## triclinic InOPS3 (space group P1)
r²SCAN results
calculated electronic band gap: 2.89 eV

## AuGeBi (space group P3m1)
HSE06 results
calculated electronic band gap: 0.00 eV

## monoclinic O2Sb (space group C2/c), at the lattice parameters of BiO2
DD-RSH-CAM results
calculated electronic band gap: 3.54 eV
experiment: unstrained O2Sb (Pna21): band gap = 3.26 eV (powder, UV-vis absorption at room temperature)

## antiperovskite Ca3OSn, (110) biaxial strain, ε = +2.25%
HSE06 results
calculated electronic band gap: 0.36 eV

## W (space group Pm-3n), -1.2% biaxial strain in the (110) plane
HSE06 results
calculated electronic band gap: 0.00 eV
experiment: unstrained W (β, Pm-3n): band gap = 0 eV (a metal, no gap)

## ICl3 (space group P-1), at 6 GPa
PBEsol+D3 results
calculated electronic band gap: 0.64 eV

## rhombohedral Ba-Au-Zn-In compound BaAuZnIn (space group R3m)
HSE12s results
calculated electronic band gap: 0.00 eV

## monoclinic AlGa5NP5 (space group Cm)
r²SCAN results
remark: doubtful: the gap is so narrow that the bands may be crossed or inverted
calculated electronic band gap: 0.08 eV